Computed values

Within DFT-r2SCAN, Sr4As2ClBr (P2/m) (biaxial ε∥ = +2%, (100) plane) is found to have a strain-induced change in total energy of 5.313 meV per atom and an avg. in-plane stress (+ = tension) of 1.288 GPa. Within PBEsol+SOC, RhIr2 (I4/mmm) (in the RhCu2 lattice) is found to have an electronic density of states near the Fermi level (within about 0.2 eV) of 0.862 states/eV per atom. Hf2VCN2 (Cm) was studied in DFT-PBEsol, where its E_f equals -1.0 eV atom⁻¹. Within DFT-PBEsol, Ca2Zn2SeS3 (C2) is found to have an E_f of -1.3 eV atom⁻¹. Within DFT-r2SCAN, HfRe (Pm-3m) is found to have an electronic density of states near the Fermi level (within about 0.2 eV) of 0.730 states/eV per atom, an average band velocity magnitude at EF of 6.702 10⁵ m/s, a Drude ħω_p (rms average over x, y and z) of 7.616 eV and a ρ × λ (directional average) of 6.981 10⁻¹⁶ Ω m². Within DFT-r2SCAN, Zr2Nb2CN (P3m1) (in the Ta2Nb2CN lattice) is found to have a mean nearest-neighbor separation of 2.172 Å and an average nearest-neighbor distance at the 3-coordinate Zr site of 2.231 Å. Within DFT-PBEsol, K2MnCl4Br2 (I4/mmm) is found to have a net spin moment of 0.3 μB per atom. Within DFT-HSE06, Na3TeF (Pm-3m) (biaxial ε∥ = -1.6%, (001) plane) is found to have a crystal density of 3.559 g/cc, a mean nearest-neighbor separation of 2.508 Å, a minimum first-shell coordination distance d_min of Te of 3.261 Å, a longest Te bond length in the first coordination shell of 3.303 Å and an out-of-plane strain ε⊥ for the (001) orientation of 0.920 %. Li3Ga (Fm-3m) was studied in WC, where its electronic density of states near the Fermi level (within about 0.2 eV) equals 0.400 states/eV per atom and its average band velocity magnitude at EF equals 8.031 10⁵ m/s. Ru5Cu3 (P-6m2) was studied in DFT-PBEsol, where its second-order elastic constant C33 equals 419.1 GPa, its second-order elastic constant C44 equals 91.78 GPa, its VRH Poisson's ratio equals 0.293, its polycrystalline longitudinal sound velocity equals 6.085 km/s, its polycrystalline shear wave velocity equals 3.295 km/s and its Debye temperature (elastic) equals 467.9 K. Within r²SCAN+D3(BJ)-ATM, Nb2SnS2Se4 (P3m1) is found to have an atomic volume of 23 Å^3/atom. Within TPSS, Si6GeCSn4 (C2) is found to have an electronic density of states near the Fermi level (within about 0.4 eV) of 0.137 states/eV per atom. Ti2S (P63/mmc) was studied in r²SCAN+SOC, where its atomic volume equals 16 Å^3/atom. Experiment gives Ti2S (Pnnm) a volume of 14.72 Å³/atom (diffraction). Within DFT-PBEsol, Ti3Mo3Ge2Si (P-62m) (-2% [0001] uniaxial strain) is found to have an electronic density of states near the Fermi level (within about 0.2 eV) of 0.776 states/eV per atom, a strain-induced change in total energy of 4.140 meV per atom and an applied uniaxial stress (σ > 0 for tension) of -4.520 GPa. Mg2YPd3 (P4/mmm) was studied in DFT (LDA), where its E_f equals -0.8 eV atom⁻¹. Within DFT-PBEsol, BaSrSeSO8 (P3m1) (+1% biaxial strain in the (10-10) plane, other dimensions held) is found to have a wavenumber of the lowest-lying optical phonon at the Brillouin zone centre (negative if imaginary) of -47.02 cm⁻¹, an average ε∞ of 2.578 and a directionally averaged long-wavelength refractive index of 1.606. LiAlSe2 (P-3m1) was studied in DFT-PBEsol, where its directionally averaged long-wavelength refractive index equals 2.721 and its double refraction (ne − no) equals -0.211. FrNa2AsS4 (I-42m) (+0.75% biaxial strain in the (100) plane) was studied in DFT-r2SCAN, where its lattice constant c equals 8.981 Å, its crystal density equals 3.326 g/cc, its mean nearest-neighbor separation equals 2.516 Å, its minimum first-shell coordination distance d_min of Na equals 2.845 Å, its longest Na bond length in the first coordination shell equals 2.872 Å and its out-of-plane strain ε⊥ for the (100) orientation equals -0.566 %. Within DFT-HSE06, ZrWSn2Se3S5 (P1) is found to have an electronic density of states near the Fermi level (within about 0.4 eV) of 0.262 states/eV per atom. Within DFT-r2SCAN, ZnSnP2 (zinc tin phosphide) (P-4m2) (biaxial ε∥ = -1%, (001) plane) is found to have an atomic volume of 22 Å^3/atom. LiCuSc2S4 (I-42m) was studied in DFT-r2SCAN (remark: without LO-TO splitting), where its ω_max(Γ) equals 349 cm⁻¹. Within rev-vdW-DF2, MoVC2 (P6_3/mmc) is found to have an electronic density of states near the Fermi level (within about 0.2 eV) of 0.748 states/eV per atom. Within DFT-r2SCAN, In3GaSeS3 (Pm) (biaxial ε∥ = -1%, (001) plane) (remark: without LO-TO splitting) is found to have an ω_max(Γ) of 343 cm⁻¹. Within DFT-PBEsol, YZr2Cu (P4mm) is found to have a bulk elastic modulus of 81 GPa. Within HISS+SOC, RbSnH (P2_1/m) (in the KSnH lattice) is found to have a theoretical minimum direct band gap of 1.216 eV. LuAgF4 (P4/mmm) was studied in DFT-r2SCAN, where its E_f equals -3.3 eV atom⁻¹. Within SevenNet-l3i5 (machine-learned potential), CuZnGe (F-43m) is found to have a Hill shear modulus of 14.08 GPa, a Hill-averaged Young's modulus of 40.01 GPa, a second-order elastic constant C11 of 94.49 GPa, a second-order elastic constant C12 of 79.92 GPa, a second-order elastic constant C44 of 21.83 GPa and a VRH Poisson's ratio of 0.421. Ga6As5Sb (P3m1) was studied in PET-MAD-S 1.6 (machine-learned potential), where its bulk elastic modulus equals 61 GPa. Sr3Si5 (P-62m) was studied in mBEEF, where its E_f equals -0.4 eV atom⁻¹. ZrAuCuIn (F-43m) was studied in DFT-r2SCAN, where its resistivity ρ at 300 K equals 29 micro-ohm cm. Within r²SCAN+D3(BJ), ZrIrCuZn (I-4m2) (in the ZrIrPtZn lattice) is found to have an electronic density of states near the Fermi level (within about 0.2 eV) of 0.567 states/eV per atom and an average band velocity magnitude at EF of 3.301 10⁵ m/s. Sr2Mg2SeS3 (Pmm2) was studied in DFT-PBEsol, where its bulk elastic modulus equals 53 GPa.